{"compound": "Pr2Ti2O5S2", "space_group": "I4/mmm", "method": "r²SCANh", "remark": "4f levels left out", "theoretical band gap [eV]": 1.93}
{"compound": "pyrite-type CdSe2", "space_group": "Pa-3", "method": "r2SCAN", "net moment [μB per atom]": 0.00}
{"compound": "rock-salt InAs", "space_group": "Fm-3m", "method": "phonons alone in r²SCAN, at 300 K", "mean free path of electrons at 300 K in r2SCAN, with any correction for spin-orbit coupling [nm]": 3.2, "phonon-limited resistivity at 300 K in r2SCAN, with any correction for spin-orbit coupling [μΩ cm]": 33.95}
{"compound": "orthorhombic LiBa4Ag3", "space_group": "Pmm2", "method": "r²SCAN with the coupling to phonons", "Sommerfeld coefficient γ in r2SCAN, with any correction for spin-orbit coupling [mJ/(mol K²)]": 21.30}
{"compound": "monoclinic ZnBeSi2N4", "space_group": "Pc", "method": "HSE06", "theoretical least direct gap [eV]": 6.13}
{"compound": "monoclinic BaAlBO4", "space_group": "Cm", "method": "HSE06", "remark": "without LO-TO splitting", "top optical phonon [cm⁻¹]": 1001}
{"compound": "CsSn6Te8", "space_group": "P-3", "system": "(10-10) surface", "method": "r²SCAN+rVV10", "surface energy [J/m²]": 0.30}
{"compound": "rhombohedral PbNb2O6", "space_group": "R3m", "method": "HSE06", "theoretical band gap [eV]": 4.13}
{"compound": "delafossite CuScO2", "space_group": "R-3m", "experiment": "optical gap = 3.88 eV (3-layer polytype, powder, UV-vis absorption spectra)", "method": "HSE06", "theoretical least direct gap [eV]": 3.68, "density [g/cm³]": 4.56, "energy above competing phases [meV/atom]": -13}
{"compound": "LiNbO3-type ZnSnO3", "method": "r²SCANh", "net moment [μB per atom]": 0.00}
{"compound": "rhombohedral ScCrO3", "space_group": "R3c", "system": "temperature: 300", "method": "Boltzmann equation in r²SCAN", "mean width of the phonons, as a share of their frequency, in r2SCAN at 300 K [%]": 0.9, "share of the lattice thermal conductivity that is tunnelling between modes at 300 K by the Boltzmann equation in r2SCAN [%]": 1.46}
{"compound": "rhombohedral LaCr3(BO3)4", "space_group": "R32", "method": "HSE06, on the structure from r²SCAN+U", "electronic permittivity": 3.74}